Calculated properties

orthorhombic RuB₂ / r2SCAN / length of lattice vector a 2.869 Å / unit-cell parameter b 4.647 Å / unit cell dimension c 4.040 Å / mass density 7.565 g cm⁻³ / avg. NN distance rNN 1.932 Å / separation of the closest pair of atoms 1.820 Å [lab value: a = 2.866 Å (powder XRD, on the paper's own axes), density = 7.567 g/cm³ (X-ray)]
TlGaPAs [No. 25], C replacing P, 12.5% C-doped, -0.75% (001) epitaxial strain ({001} in tetragonal indexing) / PBEsol / length of lattice vector a 4.050 Å / unit-cell parameter b 4.092 Å / unit cell dimension c 5.829 Å / average distance from the dopant site to its 4 nearest neighbors 2.146 Å / per-atom volume change ΔV/V0 -1.695 %
GeS₂ [No. 137] / PBE+D3(BJ) / length of lattice vector a 3.482 Å / unit cell dimension c 10.81 Å / mass density 3.464 g cm⁻³ / avg. NN distance rNN 2.248 Å / average interlayer spacing 5.405 Å [lab value: a = 3.469, c = 10.975 Å (powder, Rietveld refinement); GeS2 (orthorhombic, Fdd2): density = 2.94 g/cm³ (287 K)]
MoO3-II [P21/m], N substituting for O (2-fold site), 8.33% N / rev-vdW-DF2 / length of lattice vector a 3.945 Å / unit-cell parameter b 3.716 Å / unit cell dimension c 7.235 Å / mean shortest interatomic distance from the doping site 1.808 Å / per-atom volume change ΔV/V0 0.989 %
K₂WCl₆ [No. 225] / PBEsol / length of lattice vector a 9.677 Å [lab value: a = 9.88 Å (K2PtCl6 type)]
TiN [No. 71] / PBEsol / length of lattice vector a 2.973 Å / unit-cell parameter b 2.975 Å / unit cell dimension c 4.207 Å / mass density 5.523 g cm⁻³ / avg. NN distance rNN 2.103 Å / average nearest-neighbor distance around Ti (CN = 6) 2.103 Å [lab value: TiN (cubic (fcc), Fm-3m): density = 5.4 g/cm³]
CuAlCr₄S₈ [No. 119], Br replacing S (next to 3 Cr and 1 Cu), 1 out of 16 / PBE / length of lattice vector a 7.072 Å / unit cell dimension c 9.982 Å / average distance from the dopant site to its 4 nearest neighbors 2.578 Å / per-atom volume change ΔV/V0 0.957 %
Ce₂TeI₂ [No. 166] / PBE+D3(BJ) / length of lattice vector a 4.354 Å / unit cell dimension c 32.53 Å / mass density 6.171 g cm⁻³ / avg. NN distance rNN 3.142 Å / average interlayer spacing 10.85 Å
beta-CuAlO₂ / PBEsol / length of lattice vector a 5.210 Å / unit-cell parameter b 6.326 Å / unit cell dimension c 5.296 Å / mass density 4.662 g cm⁻³ / avg. NN distance rNN 1.821 Å / separation of the closest pair of atoms 1.770 Å [lab value: CuAlO2 (delafossite, R-3m): density = 5.06 g/cm³]
Hf₃O [No. 167], Se replacing O, 1 out of 8 / PBE / length of lattice vector a 5.646 Å / unit cell dimension c 15.68 Å / average distance from the dopant site to its 6 nearest neighbors 2.513 Å / per-atom volume change ΔV/V0 3.621 %
spinel LiZnNbO₄ / PBEsol / length of lattice vector a 6.064 Å / unit cell dimension c 8.348 Å [lab value: a = 6.079, c = 8.401 Å (spinel-type, tetragonal, powder)]
MoSSe [No. 156], Sb replacing Mo (site 1 of 4), 1 out of 12 / PBE+D3(BJ) / length of lattice vector a 3.240 Å / unit cell dimension c 24.81 Å / average distance from the dopant site to its 6 nearest neighbors 2.705 Å / per-atom volume change ΔV/V0 1.937 %
HfTiO₄ [No. 26] / PBEsol / length of lattice vector a 3.850 Å / unit-cell parameter b 9.296 Å / unit cell dimension c 6.133 Å
K₂BrI [No. 123] / PBE / length of lattice vector a 4.188 Å / unit cell dimension c 8.372 Å
NbTaAl6 [Cmmm], Ge substituting for Al (site 2 of 3), 1 in 24 / PBEsol / length of lattice vector a 5.415 Å / unit-cell parameter b 8.509 Å / unit cell dimension c 5.415 Å / average distance from the dopant site to its 12 nearest neighbors 2.823 Å / per-atom volume change ΔV/V0 -0.186 %
NbMoS₂Se₂ [No. 187], Sb replacing Mo, 1 out of 4 / r²SCAN+rVV10 / length of lattice vector a 3.406 Å / unit cell dimension c 12.47 Å / average distance from the dopant site to its 6 nearest neighbors 2.679 Å / per-atom volume change ΔV/V0 3.737 %
CrB₄ [No. 58], S replacing B (4-fold site), 12.5% S substitution / r2SCAN / length of lattice vector a 5.098 Å / unit-cell parameter b 6.004 Å / unit cell dimension c 2.984 Å / average distance from the dopant site to its 4 nearest neighbors 2.030 Å / per-atom volume change ΔV/V0 23.72 %
Ga₃PAs₂ [No. 156], Ge replacing P (site 1 of 2), 1 out of 6 / PBEsol / length of lattice vector a 3.961 Å / unit cell dimension c 19.37 Å / average distance from the dopant site to its 4 nearest neighbors 2.420 Å / per-atom volume change ΔV/V0 0.694 %
B20 RhGe [P213] / PBEsol / length of lattice vector a 4.844 Å / mass density 10.26 g cm⁻³ / avg. NN distance rNN 2.458 Å / separation of the closest pair of atoms 2.458 Å [lab value: a = 4.862 Å (FeSi type (B20)); RhGe (Pnma): density = 9.7 g/cm³ (experimental, not X-ray)]
GeSi11 [P-4m2], Al substituting for Si (site 3 of 6), 4.55% Al / PBE / length of lattice vector a 3.883 Å / unit cell dimension c 16.63 Å / average distance from the dopant site to its 4 nearest neighbors 2.451 Å / per-atom volume change ΔV/V0 1.117 %
CuTlSe₂ [No. 122] / PBEsol / length of lattice vector a 5.842 Å / unit cell dimension c 11.78 Å / mass density 7.036 g cm⁻³ / avg. NN distance rNN 2.468 Å / separation of the closest pair of atoms 2.391 Å [lab value: a = 5.844, c = 11.65 Å (chalcopyrite, 298 K, low-temperature form), density = 7.08 g/cm³ (chalcopyrite)]
Pt2NiCu9 [P4/mmm] / PBEsol / length of lattice vector a 3.643 Å / unit cell dimension c 10.79 Å
YSc₂In₂N₅ [No. 107] / PBEsol / length of lattice vector a 3.278 Å / unit cell dimension c 23.17 Å
InGaMgO₄ [No. 160] / PBEsol / length of lattice vector a 3.341 Å / unit cell dimension c 25.28 Å